Simulation summary

Q: What does DFT (PBEsol) give for SiCO4 (space group C222_1) (-2.4% [001] uniaxial strain)?
A: The m_e* is 0.56 mₑ.

Q: What does DFT (PBE) give for LiGeTaO5 (space group C2/c) (uniaxial ε_[010] = +2.4%, ε_⊥ = 0)?
A: The m_e* is 1.03 mₑ.

Q: What does DFT (r2SCAN) give for Ge2STe (space group Cm) (+2% (001) biaxial strain, out-of-plane dimension fixed)?
A: The m_e* is 0.25 mₑ.

Q: What does GFN1-xTB (tight binding) give for W3MoSe8 (space group Imm2) (remark: doubtful)?
A: The m_e* is 0.72 mₑ.

Q: What does PW91 give for Ge2N2O (space group Cmc2_1) (+1.5% (001) biaxial strain, out-of-plane dimension fixed)?
A: The m_e* is 0.31 mₑ.

Q: What does DFT (PBEsol) give for Na2TaNbO6 (space group R3) (uniaxial ε_[0001] = +1%, ε_⊥ = 0)?
A: The m_e* is 0.74 mₑ.

Q: What does DFT (PBEsol) give for Na3SbS4 (space group I-43m) (remark: doubtful)?
A: The m_e* is 0.76 mₑ.

Q: What does TPSS give for HfTiO4 (space group P-4m2) (at 12 gigapascals) (remark: doubtful)?
A: The m_e* is 1.05 mₑ.

Task: estimate the DFT (PBEsol) result for InAlP2 (space group P-4m2) (uniaxial ε_[001] = -3%, ε_⊥ = 0) (remark: doubtful).
Answer: m_e* 0.32 mₑ

In the lab, SrTiO3 (Pm-3m) shows an electron mass of 1.8 mₑ (roughly, a density-of-states mass, at light doping, below 9 K, from the electronic specific heat, on Nb-doped single crystals).
Q: What does DFT (r2SCAN) give for cubic SrTiO3 (biaxial ε_∥ = +1.5%, (001) plane)?
A: The m_e* is 0.63 mₑ.

Q: What does DFT (PBE) give for SbP4TaO10 (space group Pc) (biaxial ε_∥ = -1.5%, (010) plane)?
A: The m_e* is 2.01 mₑ.

Task: estimate the PW91 result for BaZnOSe (space group Pm) (biaxial ε_∥ = -1.5%, (001) plane).
Answer: m_e* 0.36 mₑ

Task: estimate the GFN1-xTB (tight binding) result for WSSe (space group P-3m1) (+1% biaxial strain in the (0001) plane) (remark: doubtful).
Answer: m_e* 1.04 mₑ

Q: What does DFT (PBE) give for HfSi2Ge3 (space group P3m1) (remark: doubtful: the gap is so narrow that the bands may be inverted)?
A: The m_e* is 0.90 mₑ.

Q: What does DFT (PBE) give for an ultrathin sheet of Hf2Se3S (ε = +1.6% along the shortest lattice translation, zero transverse strain)?
A: The m_e* is 0.35 mₑ.

Task: estimate the TPSS result for Hg2Mg3S4Se (space group R3m) (+2% biaxial strain in the (0001) plane).
Answer: m_e* 0.11 mₑ

Q: What does DFT (PBE) give for GeZr2O6 (space group C2)?
A: The m_e* is 0.70 mₑ.

Task: estimate the DFT (PBE) result for Pb2HfZrO6 (space group R3m) (uniaxial ε_[11-20] = +1%, ε_⊥ = 0) (remark: doubtful).
Answer: m_e* 0.34 mₑ

Task: estimate the DFT (r2SCAN) result for Ba2ZnN2 (space group I4/mmm) (-3% (100) biaxial strain, out-of-plane dimension fixed).
Answer: m_e* 0.64 mₑ

Q: What does DFT (PBE) give for InAu7O4 (space group C2/m) (+3% (100) biaxial strain, out-of-plane dimension fixed)?
A: The m_e* is 0.76 mₑ.

Task: estimate the r²SCAN+D4 result for NaInCl4 (space group P3m1).
Answer: m_e* 0.40 mₑ

Task: estimate the DFT (PBEsol) result for KLaO2 (space group R-3m) (biaxial ε_∥ = +2.4%, (10-10) plane) (remark: doubtful).
Answer: m_e* 0.81 mₑ

Q: What does PBE+D3(BJ) give for CdCl2-type NiCl2 (space group R-3m) (-3% biaxial strain in the (0001) plane) (remark: doubtful)?
A: The m_e* is 1.54 mₑ.

Q: What does mBJ give for Hf2GeSiO8 (space group Cmm2)?
A: The m_e* is 0.78 mₑ.